barium aluminum tin oxide Ba3Al2SnO8 (Cm, no. 8) by PBEsol -> ρ_calc 6.212 g/cc, average nearest-neighbor distance 2.038 angstrom, cell length a 14.10 angstrom, cell length b 3.902 angstrom, lattice parameter c 7.210 angstrom, β (conventional cell) 106.2 deg
Cu4In3Sn intermetallic (Pmm2, no. 25), [001] axis strained uniaxially by +1.2% by MACE-MPA-0 (machine-learned potential) -> mean atomic volume 18.3 Å^3/atom
mercury zinc telluride HgZn3Te4 (P3m1, no. 156) by PBE -> C33 82.33 GPa, C44 15.26 GPa, Poisson's ratio (Hill) 0.300, polycrystalline longitudinal sound velocity 3.279 km/s, v_t (polycrystal) 1.751 km/s, Θ_D (elastic) 184.8 K
rubidium copper cobalt fluoride Rb2CuCoF6 (C2/m, no. 12) by PBE+U -> mean atomic volume 15.2 Å^3/atom
vanadium diselenide (P-3m1, no. 164) by PBE (remark: doubtful) -> ⟨v_F⟩ 3.492 10⁵ m/s
Mg4CdO5 (I4/mmm) by PBEsol -> mean atomic volume 10.3 Å^3/atom
iron telluride (Cmcm, no. 63) by PBEsol -> ΔE_f 0.03 eV atom⁻¹
K6Si2O7 (P21/c, no. 14), +4.5% biaxial strain parallel to (100) by PBE -> mean atomic volume 18.8 Å^3/atom [experimental value: unstrained K6Si2O7 (P21/c): volume 17.05 Å³/atom (diffraction)]
tetragonal lanthanum vanadate (I41/amd, no. 141), +2% biaxial strain parallel to (100) by LDA -> m_e* 1.07 mₑ
lead bismuth tin oxide PbBi2SnO6 (R3, no. 146) by LDA -> low-frequency dielectric constant 35.4
sodium silver oxide NaAgO (F-43m, no. 216) by PET-MAD-S 1.6 (machine-learned potential) -> mean atomic volume 14.7 Å^3/atom [experimental value: NaAgO (I-4m2): volume 17.37 Å³/atom (diffraction)]
MoSeTe (P-3m1, no. 164) by rev-vdW-DF2 -> cell length a 3.418 angstrom, lattice parameter c 13.56 angstrom, ρ_calc 7.322 g/cc, average nearest-neighbor distance 2.611 angstrom, minimum first-shell coordination distance d_min of Se 2.556 angstrom, longest center-to-vertex distance in the Se coordination polyhedron 2.556 angstrom
B2 rubidium bromide by PBE (remark: without LO-TO splitting) -> top zone-centre optical mode 62 cm⁻¹ [experimental value: RbBr (Fm-3m): highest zone-centre phonon 88 cm⁻¹ (film, far-infrared transmission)]
magnesium manganese oxide MgMnO2 (C2/m, no. 12) by r2SCAN+rVV10 -> m_e* 0.38 mₑ
wurtzite aluminum nitride, -1.5% biaxial strain parallel to (11-20) by SevenNet-l3i5+D3(BJ) (machine-learned potential) -> mean atomic volume 10.2 Å^3/atom [experimental value: unstrained AlN (P63mc): volume 10.43 Å³/atom (diffraction)]
copper zirconium tungsten oxide CuZrWO6 (P42nm, no. 102), +2% biaxial strain parallel to (110) by PBE (remark: doubtful) -> net magnetic moment μ 0.11 μB per atom